Formula; Symmetry; Case; Method; Remark; Result; measured
GeSi3; Cm; -1% biaxial strain in the (001) plane; DFT-PBEsol; doubtful; average electron effective mass 0.28 m0; -
VPtS2Se2; C2/m; -; PET-OMat-S (machine-learned potential); doubtful: it includes the strain energy of another functional's geometry; E_f -0.46 eV atom⁻¹; -
AgNbS3; R3c; -; DFT-r2SCAN; -; E_f -0.68 eV atom⁻¹; -
CoNiGeO4; C2/m; -; PBE+U; -; maximum spin magnetic moment on a single atom 2.720 Bohr magnetons; -
YGa2InN4; I-4m2; in the YSc2InN4 lattice; DFT (LDA); doubtful; DOS near E_F (about ±0.2 eV) 0.046 states/eV per atom; -
VNbO4; Cmmm; at p = 8 GPa; DFT-PBEsol; -; net magnetic moment μ 0.30 Bohr magnetons per atom; -
TaNb3As2P2; Pmm2; -; DFT-PBEsol; -; mean atomic volume 16.3 Å3/atom; -
ε-iron monosilicide; P213; uniaxial strain ε = -1.5% along [111]; HSEsol; doubtful: the step to a band edge, which was taken from another method's bands, may not hold here; theoretical E_gap 1.31 eV; unstrained FeSi (cubic B20, P213): band gap = 0.07 eV (single crystal, infrared reflectivity)
WCO; C2/m; -; DFT-r2SCAN; -; DOS near E_F (about ±0.2 eV) 0.347 states/eV per atom; -
L10 PtHg; -; -; PET-OMat-S (machine-learned potential); -; "single-crystal elastic constant C44 36.86 GPa; polycrystalline Poisson's ratio ν (Hill average) 0.391; longitudinal wave velocity of the polycrystalline aggregate 3.207 km s⁻¹; polycrystalline shear wave velocity 1.357 km s⁻¹; Debye temperature derived from elastic moduli 173.8 K"; PtHg (tetragonal, P4/mmm): Debye temperature = 206 K (from recoil-free fraction, in two-phase PtHg/Hg2Pt sample, 199Hg Mössbauer spectroscopy)
layered perovskite distrontium titanate; -; -; MACE-MPA-0 (machine-learned potential); -; mean atomic volume 14.0 Å3/atom; volume = 13.58 Å³/atom (diffraction)
HgMgS2; Cm; -; PET-OMAD-S (machine-learned potential); -; "Hill-averaged shear modulus G_H 15.04 GPa; Hill-averaged Young's modulus 41.45 GPa"; -